Simulation summary

rVV10 gives 3R-ZrCl2 a calculated energy band gap of 0.80 eV.
HSE06 predicts that ZrI3 in No. 59 has a calculated energy band gap of 1.16 eV.
PBE0 gives CsIO3 in No. 160 a calculated energy band gap of 5.27 eV. As measured, it has a band gap of 4.2 eV (powder).
B3LYP gives Cd4P2I3 in No. 61 a calculated energy band gap of 2.36 eV.
HSEsol gives TiNiSb in F-43m a calculated energy band gap of 0.00 eV.
HSE06+D3 predicts that P2Se5 in No. 14 has a calculated energy band gap of 1.86 eV.
r2SCAN0 gives Ag2WO4 in No. 34 a calculated energy band gap of 4.37 eV. Experiment gives Ag2WO4 (Pnn2) an optical gap of 3.22 eV (at an unstated temperature, on a commercial sample).
SCAN predicts that CsSmGeSe4 in No. 19 (remark: 4f levels left out) has a calculated energy band gap of 2.04 eV. Measurements on it find a band gap of 2.2 eV (orthorhombic).
HSE06 gives α-CuN3 (based on the r2SCAN crystal structure) a calculated energy band gap of 2.34 eV. When it is measured, the band gap is 4.17 eV.
DD-r2SCANH with spin-orbit coupling predicts that Cs2Cd3Te4 in Ibam (on the r2SCAN+rVV10 structure) has a calculated energy band gap of 2.84 eV. In the lab, it shows a band gap of 2.45 eV (single crystal, direct, undoped).
r2SCANh predicts that pyrochlore Nd2Zr2O7 (remark: 4f levels left out) has a calculated energy band gap of 4.98 eV.
HSE06 with spin-orbit coupling predicts that InPS4 in No. 82 (based on the r2SCAN crystal structure) has a calculated energy band gap of 3.50 eV. In the lab, it shows a band gap of 3.44 eV.
CAM-B3LYP predicts that K2CuIn3Se6 in No. 15 (based on the r²SCAN-rVV10 crystal structure) has a calculated energy band gap of 4.38 eV.
PBE0 predicts that Ca3Al2Si3O12 in Ia-3d has a calculated energy band gap of 7.82 eV.
rev-vdW-DF2 predicts that zinc-blende ZnS in F-43m has a calculated energy band gap of 1.99 eV. Measurements on ZnS (F-43m) find a band gap of 3.6 eV (sphalerite).
PBE+D3 predicts that K2Si2O5 in No. 9 has a calculated energy band gap of 4.51 eV.
r2SCAN+rVV10, corrected for spin-orbit coupling gives Tl4CdI6 in No. 128 a calculated energy band gap of 1.94 eV. In experiments on it, the optical gap is 2.8 eV (at an unstated temperature).
HSE06 with spin-orbit coupling predicts that K2CuNbS4 in No. 70 (based on the r²SCAN-rVV10 crystal structure) has a calculated energy band gap of 2.98 eV.
HSE06 predicts that LiCrGe2O6 in P21/c has a calculated energy band gap of 4.61 eV.
HSE06 gives vacancy-ordered double perovskite Rb2TeBr6 in Fm-3m (on the r2SCAN+rVV10 structure) a calculated energy band gap of 2.42 eV. Measurements on it find an optical gap of 2.07 eV (powder, UV-visible absorption edge).
HSE06+D3 predicts that scheelite-type NaIO4 has a calculated energy band gap of 4.05 eV.
revPBE+D3 predicts that Li2CdGeS4 in No. 31 has a calculated energy band gap of 2.55 eV. Measurements on it find an optical gap of 3.1 eV (diffuse-reflectance spectroscopy).
HISS predicts that NaCeP2Se6 in No. 14 (based on the r²SCAN-rVV10 crystal structure) has a calculated energy band gap of 3.32 eV.
QSGW gives vacancy-ordered double perovskite Cs2SnBr6 in No. 225 (based on the r²SCAN-rVV10 crystal structure) a calculated energy band gap of 4.34 eV.
PBE0 predicts that Cs2ZnGe3Se8 in No. 19 (based on the r²SCAN-rVV10 crystal structure) has a calculated energy band gap of 3.01 eV. When it is measured, the band gap is 2.31 eV (orthorhombic).
B3LYP predicts that cubic Rb2S has a calculated energy band gap of 3.13 eV.
r2SCANh predicts that calomel (HgCl) has a calculated energy band gap of 3.64 eV. Experimentally, it has a band gap of 3.5 eV.
HSE06 gives skutterudite RhSb3 (based on the r2SCAN crystal structure) a calculated energy band gap of 0.45 eV.
GLLB-SC predicts that chalcopyrite ZnSnAs2 in I-42d (on the r2SCAN+rVV10 structure) has a calculated energy band gap of 0.27 eV. Measurements on ZnSnAs2 (I-42d) find a band gap of 0.7 eV.
r2SCAN predicts that celestine (SrSO4) in Pnma has a calculated energy band gap of 7.00 eV.
PBE0 gives chalcopyrite LiInTe2 in I-42d (on the r2SCAN+rVV10 structure) a calculated energy band gap of 2.95 eV. Experiment gives LiInTe2 (I-42d) a band gap of 1.5 eV (tetragonal, direct).
GLLB-SC predicts that CsYHgSe3 in No. 63 (based on the r²SCAN-rVV10 crystal structure) has a calculated energy band gap of 2.70 eV. As measured, it has a band gap of 2.54 eV (single crystal, (001) face, single-crystal optical absorption).